Computed values

PET-OMAD-S (machine-learned potential) predicts that BaCaSn [P-1] has a mean atomic volume of 37.2 Å³ per atom. DFT (r2SCAN) gives CGe7 [P3m1] a mean atomic volume of 20.1 Å³ per atom. DFT-PBEsol predicts that VIr3 [Pm-3m] has a mean atomic volume of 13.7 Å³ per atom. Measurements on VIr3 (Pm-3m) find a volume of 13.83 Å³/atom (diffraction). DFT-PBEsol predicts that Sc3AlO [Pm-3m] has a mean atomic volume of 16.4 Å³ per atom. DFT (LDA) predicts that ZrGe2C3 [Imm2] has a mean atomic volume of 12.9 Å³ per atom. hybrid DFT (HSE06) gives CuS [P63mc] (-1.2% biaxial strain in the (0001) plane) a mean atomic volume of 17.3 Å³ per atom. In the lab, unstrained CuS (P63/mmc) shows a volume of 17.01 Å³/atom (diffraction). vdW-DF2 predicts that Sr2AlNbO6 [Fm-3m] has a mean atomic volume of 12.6 Å³ per atom. TPSS predicts that AlBAs2 [R3m] (+2% biaxial strain in the (0001) plane) has a mean atomic volume of 19.2 Å³ per atom. r2SCAN+D3(BJ) predicts that Zr3S3Se2Te [P3m1] (-2.4% biaxial strain in the (0001) plane) has a mean atomic volume of 24.0 Å³ per atom. DFT-PBEsol predicts that SrMgZn2H4F4 [Cmmm] has a mean atomic volume of 11.9 Å³ per atom. DFT-PBEsol predicts that AcKSe2 [R-3m] (-2% biaxial strain in the (0001) plane) has a mean atomic volume of 32.7 Å³ per atom. DFT-PBEsol gives PdPtAgGa [I4/mmm] a mean atomic volume of 15.0 Å³ per atom.